DFT results

| compound | space group | system | functional | remark | result | experiment |
|---|---|---|---|---|---|---|
| Cd₂CrO₄ | Fmmm | - | r²SCAN | not the ground state | maximum local spin moment 1.825 μ_B | - |
| VNbO₄ | Imm2 | - | TPSS | - | maximum local spin moment 1.611 μ_B | - |
| Pb₂ZrRuO₆ | P4/mmm | - | PBE | doubtful | maximum local spin moment 1.104 μ_B | - |
| spinel copper(II) gallate | - | - | HSE06 | - | maximum local spin moment 0.641 μ_B | - |
| Li₂TiMn₃O₈ | Cmc2₁ | - | r²SCAN | - | maximum local spin moment 3.690 μ_B | - |
| MnFeCr₄O₈ | Imm2 | - | r²SCAN | - | maximum local spin moment 4.440 μ_B | - |
| GdCl3 | P63/m | +1% uniaxial strain along [0001] | r²SCAN | - | maximum local spin moment 6.767 μ_B | - |
| CaFe₂S₄ | I4₁/amd | at 6 GPa | PBE | - | maximum local spin moment 1.056 μ_B | - |
| KCrS2 | R-3m | on the lattice of KTiS2 | LDA (VWN) | - | maximum local spin moment 2.876 μ_B | unstrained KCrS2 (R-3m): ordered moment 3.04 μB (for Cr, by neutron scattering) |
| VTe2 | - | sheet | r²SCAN | - | maximum local spin moment 1.259 μ_B | - |
| chromium orthoniobate | I4̄m2 | +1% biaxial strain in the (110) plane | LDA+U | - | maximum local spin moment 2.961 μ_B | - |
| CoCO3 | R-3c | - | LDA | - | maximum local spin moment 2.367 μ_B | - |
| BaSr3Cr4O12 | P1 | - | r²SCAN | - | maximum local spin moment 2.000 μ_B | - |
| KLaCrO3 | C2 | +2.4% biaxial strain in the (001) plane | HSE06 | - | maximum local spin moment 2.774 μ_B | - |
| manganese monoselenide | R3̄m | +2% biaxial strain in the (11-20) plane, other dimensions held | HSEsol | - | maximum local spin moment 4.426 μ_B | - |
| Ni3Zn3CrO8 | C2/m | - | r²SCAN | - | maximum local spin moment 2.300 μ_B | - |
| Ag₂MnSnS₄ | I4̄2m | - | PBE | - | maximum local spin moment 4.100 μ_B | - |
| HfWTi₂O₈ | Pmmm | - | PBEsol | - | maximum local spin moment 0.361 μ_B | - |
| CoSbO₄ | I4̄m2 | -1.6% biaxial strain in the (100) plane | PBEsol | doubtful | maximum local spin moment 0.900 μ_B | - |
| FeCoB₂ | P2₁/m | +1.2% biaxial strain in the (010) plane | PBEsol | - | maximum local spin moment 0.904 μ_B; E_strain 2.769 meV per atom; mean biaxial stress (tension positive) 4.744 GPa | - |
| iron tribromide | R3̄ | - | PBE | not the ground state | maximum local spin moment 3.662 μ_B | ordered moment 4.9 μB (single crystal, for Fe, 4.8 K, single-crystal neutron diffraction) |
| CsCrTe₂O₆ | P6₃mc | - | PBE+U | - | maximum local spin moment 2.930 μ_B | - |
| Rb2InNiF6 | Fm-3m | - | r²SCAN | - | maximum local spin moment 1.620 μ_B | - |
| Cs₂MoCdF₆ | Fm3̄m | - | PBE | doubtful | maximum local spin moment 1.086 μ_B | - |
| MnFe₂Al | I4/mmm | - | LDA | - | maximum local spin moment 1.975 μ_B | - |
| Ca6CoNiTi2O12 | R32 | - | LDA | - | maximum local spin moment 2.441 μ_B | - |
| HfZr₂VS₈ | P3m1 | - | rev-vdW-DF2 | - | maximum local spin moment 1.150 μ_B | - |
| Cr₄Nb₂Ge₅ | Ibam | - | PBE | - | maximum local spin moment 1.910 μ_B | - |
| manganese disulphide | Pnnm | +1.5% uniaxial strain along [100] | PBE | - | maximum local spin moment 1.293 μ_B | unstrained MnS2 (pyrite, Pa-3): ordered moment 5 μB (for Mn) |
| AgCrSe2 | R3m | +3% biaxial strain in the (11-20) plane | PBE+U | - | maximum local spin moment 3.421 μ_B | unstrained AgCrSe2 (R3m): ordered moment 2.7 μB (for Cr, neutron diffraction) |
| LiMn₂O₃F | Pnma | - | r²SCAN | - | maximum local spin moment 3.810 μ_B | - |
| α-manganese monotelluride | P6₃/mmc | -4.5% uniaxial strain along [0001], other dimensions held | r²SCAN | - | maximum local spin moment 4.188 μ_B | unstrained MnTe (NiAs type, P63/mmc): ordered moment 5 μB (for Mn) |